DFT results

| Crystal | Symmetry | System | lab value | Method | Remark | Result |
|---|---|---|---|---|---|---|
| FeCu | P4/mmm | - | - | DFT-r2SCAN | - | calculated bandgap 0.00 eV |
| Sc4Ge2C | I4/mmm | - | - | DFT-r2SCAN | - | bulk modulus 97 GPa |
| LaRhGa3 | I4mm | - | - | DFT-r2SCAN | - | formation energy from the elements -0.77 eV per atom |
| Zn4Al | R-3m | - | - | DFT-r2SCAN | - | calculated bandgap 0.00 eV |
| Cu2InBS4 | I-4 | - | - | DFT-r2SCAN | - | formation energy from the elements -0.52 eV per atom |
| (111) NaCaYCdF8 surface | I-4m2 | - | - | DFT-r2SCAN | - | surface energy σ 0.58 J/m² |
| tantalum monoarsenide (TaAs) | I4_1md | - | - | DFT-r2SCAN | - | magnetization M 0.00 μB/atom |
| CaCl2-type platinum(IV) oxide | - | - | - | r2SCAN+rVV10 | - | G 98 GPa; Young's modulus (Y) 260 GPa |
| Er2Hf2O7 | Fd-3m | - | - | DFT-HSE06 | 4f levels left out | calculated min. direct gap 4.44 eV |
| Ti2Si2O7 | C2/m | - | - | DFT-r2SCAN | - | maximum on-site magnetic moment 0.69 μB; μ0M 0.00 T; energy gain of the FM state over the most stable alternative spin configuration -2 meV per magnetic atom |
| Y3MnAu5 | R-3 | - | - | DFT-r2SCAN | the magnetic order is undecided | magnetization M 0.00 μB/atom |
| CdIn2Te2Se2 | C2 | - | - | HSE06+D3 | - | formation energy from the elements -0.54 eV per atom |
| CuAlGeTe4 | I-4 | - | - | the study of doping limits (r2SCAN, against HSE06's band edges) | - | n-type doping limit below the CBM 0.11 eV; p-type Fermi level limit above Ev 0.28 eV; higher of the two doping limits, each measured into the gap from its band edge 0.28 eV |
| orthorhombic CaMoO3 | - | - | - | r2SCAN+U, with HSE06's ε∞ | - | static relative permittivity 23.2 |
| β-NaFeO2-type lithium gallium sulfide | - | - | - | DFT-r2SCAN | - | formation energy from the elements -1.19 eV per atom |
| antifluorite dimagnesium silicide | - | - | density 2 g/cm³ (293 K, approximate value) | DFT-r2SCAN | - | theoretical density 2.00 g/cm³; decomposition energy (negative if stable) -85 meV/atom; E_coh per atom 2.90 eV per atom |
| Cs3InF6 | Fm-3m | - | - | r2SCAN+rVV10 | - | volume 22.4 A^3/atom |
| ordered Mg0.5Zn0.5Te | P-4m2 | - | - | DD-r2SCANH with spin-orbit coupling | - | calculated bandgap 2.72 eV |
| (101) Fe5Co surface | Cmmm | - | - | DFT-r2SCAN | - | work function 4.13 eV |
| (210) Sc2NiSi surface | Fm-3m | no spin | - | r2SCAN+rVV10 | perhaps lowered by a distortion | surface energy σ 1.56 J/m² |
| Ca16Cr15TeO48 | P-1 | - | - | r2SCAN+U | - | theoretical density 4.53 g/cm³; decomposition energy (negative if stable) 50 meV/atom |
| V5Mo4Al | P4/mmm | - | - | r2SCAN+rVV10 | - | magnetization M 0.00 μB/atom |
| calcium magnesium dioxide (CaMgO2) | R-3m | - | - | a hybrid's calculation of manganese's light (HSE06 ΔSCF on r2SCAN+U's structure, scaled to measurement) | - | emission energy Eem of Mn²⁺ 1.708 eV |
| (011) Ag2GeTeSe2 surface | Imm2 | - | - | r2SCAN+rVV10 | perhaps lowered by a distortion | surface energy σ 0.37 J/m² |